When Sr2HfRuO6 (I4/m) is calculated with r2SCAN, the calculated E_gap with SO coupling is 0.00 eV. When trigonal Ca2Pm3Tl4 (P-3m1) is calculated with r2SCAN (remark: 4f levels left out), the calculated E_gap with SO coupling is 0.00 eV. When NaBa4Sb3O12 (Im-3m) is calculated with r2SCAN, the calculated E_gap with SO coupling is 2.56 eV. We ran r2SCAN on rhombohedral InPbRh3S2 (R-3m) and found that its calculated E_gap with SO coupling is 0.00 eV. We ran r2SCAN on triclinic ordered Hf0.875Ti0.125O2 (P-1) and found that its calculated E_gap with SO coupling is 3.30 eV. We ran r2SCAN+rVV10 on rhombohedral RbS2Yb (R-3m) and found that its calculated E_gap with SO coupling is 0.00 eV. We ran r2SCAN+rVV10 on hexagonal Se8VW3 (P-6m2) and found that its calculated E_gap with SO coupling is 0.00 eV. We ran r2SCAN+rVV10 on 1T-CoTe2 and found that its calculated E_gap with SO coupling is 0.00 eV. Experiment gives CoTe2 (Pnnm) a band gap of 0 eV (a metal, no gap).